BaPd2GeAs (I4/mmm) was studied in r²SCAN, where its average volume per atom equals 21.1 Å3/atom. orthorhombic VPd₃ (#59) was studied in r2SCAN + SOC, where its magnetic anisotropy constant K equals 0.67 MJ/m³ and its MCA energy equals 0.24 meV per magnetic atom. Ca2TaMoO6 (P21/c) was studied in HSE06, where its largest magnitude of the magnetisation integrated over one Mo-centred atomic sphere equals 1.67 Bohr magnetons. Within r²SCAN, monoclinic NaAlSe₂ (#15) is found to have an average volume per atom of 25.0 Å3/atom. In experiments on it, the volume is 24.88 Å³/atom (diffraction). Ca6AsN2I3 (C2/m) was studied in r2SCAN + SOC, where its spin-splitting energy ΔE (VB) equals 0.00 meV, its valence-band spin-splitting constant equals 0.00 eV Å, its energy separation of the spin-split conduction bands equals 0.00 meV and its k-linear conduction-band spin-splitting coefficient equals 0.00 eV Å. Within r2SCAN+rVV10, triclinic C₂₆H₂₈CoN₆O₈ (#2) is found to have an absolute difference between majority- and minority-spin VBM energies of 0.32 eV and an energy separation between the spin-up and spin-down conduction band minima of 0.06 eV. Within r²SCAN, hexagonal SrMgAu (#189) is found to have a PDOS(E_F) of strontium 4d orbitals per eV per atom of Sr of 0.86 and a PDOS(E_F) of gold 5d orbitals per eV per atom of Au of 0.049. trigonal CaRu₂O₆ (#162) was studied in r²SCAN, where its mean combined spin moment of each Ru atom and the polarization it induces equals 2.51 Bohr magnetons. The 155Gd Mössbauer spectrum of GdAuAs2 (Pnma) was studied in r²SCAN, where its Gd isomer shift relative to the SmPd₃ source equals 0.63 mm/s, its e²qQ for Gd equals 2.77 mm/s, its electric field gradient (EFG) V_zz at gadolinium nuclei equals 6.29 ×10²¹ V/m² and its EFG asymmetry parameter η at the Gd site equals 0.13. Within r²SCAN, hexagonal Sc₂Ir₃Si (#194) is found to have a g(E_F) of 0.50 per eV per atom. triclinic TaSeO₅ (#1) was studied in r²SCAN, where its mean Ta Bader volume equals 10.2 Å^3, its mean Se Bader volume equals 12.0 Å^3 and its mean O Bader volume equals 16.5 Å^3. cubic Mg₂FeO₄ (#227) was studied in r2SCAN+U, where its formation energy equals -2.21 eV/atom.